First-principles data

Crystal, Symmetry, Case, Theory, Mean atomic volume [A^3/atom], measured
epsilon-Ti2N, P42/mnm, +1% biaxial strain in the (001) plane, GFN1-xTB (tight binding), 12.5, unstrained Ti2N (P42/mnm): volume 12.37 Å³/atom (diffraction)